Simulation summary

| Compound | Space group | Theory | Result | experiment |
|---|---|---|---|---|
| Hg3SO4 | C2/m | r²SCAN+D4 | formation energy -0.90 eV/atom | - |
| SnZnEu | Pnma, orthorhombic | r2SCAN | largest atomic moment 6.86 μB; magnetisation 1.10 T; size of the spin polarisation at Fermi level 68 %; lead of parallel spins over the best other order 14 meV per magnetic atom | - |
| CrMnAsO6 | P-421m, tetragonal | r²SCAN+U | largest atomic moment 2.50 μB; magnetisation 0.00 T; lead of parallel spins over the best other order -25.4 meV per magnetic atom | - |
| Ba2Pd6Zn11 | R-3m | r2SCAN | density 8.36 g/cm³; cohesive energy 2.81 eV/atom; states at Fermi level 0.44 per eV per atom | - |
| ε-GaSe | - | r²SCAN+rVV10 | density 5.03 g/cm³; energy above competing phases -90 meV/atom; cohesive energy 3.54 eV/atom | GaSe (hexagonal): density = 5.03 g/cm³ (300 K) |
| M'-YTaO4 | P2/c | r2SCAN | density 7.53 g/cm³; energy above competing phases -67 meV/atom; cohesive energy 7.47 eV/atom | YTaO4 (M' monoclinic, P2/c): density = 7.55 g/cm³ (lightly doped phosphor) |
| Mg5SiSb2 | I-4m2 | diffusion Monte Carlo on cohesion (with LDA's fixed nodes) | cohesive energy by diffusion Monte Carlo 2.58 eV per atom | - |
| OsRuBaO6 | P312, trigonal | r2SCAN | net magnetic moment 0.00 μB/atom | - |
| PdNa2H6 | P-3m1, trigonal | r2SCAN | net magnetic moment 0.00 μB/atom | - |
| VNb3S6 | P6322, hexagonal | r²SCAN+rVV10 | volume 17.6 Å³/atom | - |
| CsRbSe | R-3m | r²SCAN+rVV10 | density 3.63 g/cm³; cohesive energy 2.71 eV/atom | - |
| VNa3OS3 | Cmc21, orthorhombic | r2SCAN | volume 21.0 Å³/atom | volume = 21.18 Å³/atom (diffraction) |
| NaHF2 | Fdd2, orthorhombic | PBE | shear modulus 5.7 GPa; Young's modulus 16 GPa | - |
| TcWNa2O6 | Fm-3m, cubic | r²SCAN+U | net magnetic moment 0.00 μB/atom | - |
| GdAsO4 | Cmcm, orthorhombic | r²SCAN+rVV10 | bulk modulus 111 GPa | - |
| BeLi2O2 | I-42d, tetragonal | HSE06 | computed least direct gap 7.48 eV | - |
| Hf3Zr2FeSb3 | P-62m | r²SCAN+rVV10 | density 10.38 g/cm³; cohesive energy 5.63 eV/atom; states at Fermi level 0.479 per eV per atom | - |
| CuFeSeS | I212121 | r2SCAN | net magnetic moment 0.00 μB/atom | - |
| MnRbSe2 | I-4m2, tetragonal | r2SCAN | formation energy -0.98 eV/atom | - |
| HgSrAsF | P4/nmm, tetragonal | r2SCAN | net magnetic moment 0.00 μB/atom | - |
| IrFeSr2O6 | I4/mmm, tetragonal | r2SCAN | net magnetic moment 0.00 μB/atom | - |
| Pt3Co2La | Pmma, orthorhombic | r2SCAN | computed band gap 0.00 eV | - |
| RhNiSi2 | Pmn21, orthorhombic | r2SCAN | net magnetic moment 0.00 μB/atom | - |
| PtBe2S3 | P-4m2, tetragonal | r2SCAN | volume 15.8 Å³/atom | - |